Al4B4N4AsP3 (No. 187) was studied in LDA (remark: doubtful: it includes the strain energy of another functional's geometry), where its E_f equals -0.48 eV atom⁻¹.

the (100) monoclinic NaNiO2 surface (5.0 Å film) was studied in PBEsol (remark: doubtful: the cells may differ in a second way, such as a distortion that only some of them made, so their differences needn't come from the stated change), where its electron affinity χ equals 6.23 eV.

The neutral point defect V_Si (site 1 of 4) in W3MoSi8 (No. 10) (24-atom cell, from the pure elements) was studied in PBE (remark: doubtful: it includes the strain energy of another functional's geometry), where its formation energy E_f equals 2.58 eV.

Within PBEsol, WTa2 (Fmmm) is found to have an electronic DOS in a window of about ±0.2 eV centered on the Fermi energy of 0.918 states/eV per atom.

fergusonite YNbO4 was studied in PBEsol, where its theoretical density equals 5.632 g/cm³, its mean nearest-neighbour distance equals 1.951 Å, its lattice parameter a equals 6.998 Å, its lattice parameter b equals 10.91 Å, its unit-cell parameter c equals 5.057 Å and its angle β between the conventional lattice vectors a and c equals 131.3 degrees. As measured, it has a density of 5.57 g/cm³ (β-fergusonite, calculated from cell) and a = 7.645, b = 10.999, c = 5.317 Å (structure refinement by Weitzel & Schröcke, on the paper's own axes).

A sheet of SrBiS2F (P4/nmm) (1 layer) was studied in MACE-MPA-0+D3(BJ) (machine-learned potential), where its cleavage energy E_cl equals 0.80 J/m².

Within PBE0@PBE, Hf2Se3S (No. 8) is found to have a theoretical band-gap energy of 1.77 eV. When Hf2Se3S (alloy, P-3m1) is measured, the band gap is 1.35 eV (300 K, optical absorption edge).

Within PBE, the neutral point defect O_i in face-centered cubic Cu (27-atom cell, from the pure elements) (remark: doubtful) is found to have a formation energy E_f of 0.34 eV.

Within PBEsol, the (11-20) In2CO surface (No. 187) (7.7 Å film) (remark: doubtful) is found to have an electronic DOS in a window of about ±0.2 eV centered on the Fermi energy of 0.047 states/eV per atom.

Within HSE06@PBE, a nanosheet of Janus SnSSe (2 layers) is found to have a theoretical minimum direct band gap of 1.866 eV.

Within rev-vdW-DF2, the (001) η-AuSn4 surface (No. 68) (13.3 Å film) (remark: doubtful: it includes the strain energy of another functional's geometry) is found to have a surface energy σ of 0.60 J/m².

C substituting for N in Mn3SnN (R-3m) (1 in 6) was studied in PBE, where its lattice parameter a equals 5.535 Å, its unit-cell parameter c equals 7.076 Å, its mean dopant–neighbour distance over the 6 closest atoms equals 1.997 Å and its lattice volume change on a per-atom basis equals -0.660 %.